Computed values

[r²SCAN] Y2CoGe in Amm2: volume = 21.4 Å³/atom
[revTPSS] O4ScY in Cm: volume = 11.8 Å³/atom
[PBEsol] Ga2InN3 in P3m1, biaxial ε_∥ = -1.2%, (0001) plane: volume = 12.5 Å³/atom
[r²SCAN] GaInN4ScY in Pm: volume = 14.8 Å³/atom
[LDA] Cu2InMg in Fm-3m: volume = 14.7 Å³/atom
[vdW-DF-cx] Al2InN3 in I-4m2: volume = 12.1 Å³/atom
[r2SCAN+D3(BJ)-ATM+SOC] Al2C2Ti3V in P3m1: volume = 13.1 Å³/atom
[r²SCAN] KNa2Au3SbP in R3m: volume = 24.9 Å³/atom
[PBEsol] Al3Ni2 in Immm: volume = 13.0 Å³/atom
[PET-OMat-S (machine-learned potential)] Ag5Co in P4/mmm: volume = 16.7 Å³/atom
[r²SCAN] HfNi6Sn in P-6m2: volume = 12.5 Å³/atom
[HSE06] wolframite indium orthotantalate in P2/c, biaxial ε_∥ = -0.5%, (001) plane: volume = 12.0 Å³/atom; vs lab value: unstrained InTaO4 (P2/c): volume = 11.98 Å³/atom (diffraction)
[r²SCAN] BiHgSbSn in I212121: volume = 36.6 Å³/atom
[PET-MAD-S 1.6 (machine-learned potential)] phi-AgIn2: volume = 22.5 Å³/atom; vs lab value: volume = 22.17 Å³/atom (diffraction)
[r²SCAN] K2NaSbS2Se2 in Fmm2: volume = 28.6 Å³/atom
[r²SCAN] CaPb4Te5 in I4/mmm: volume = 34.5 Å³/atom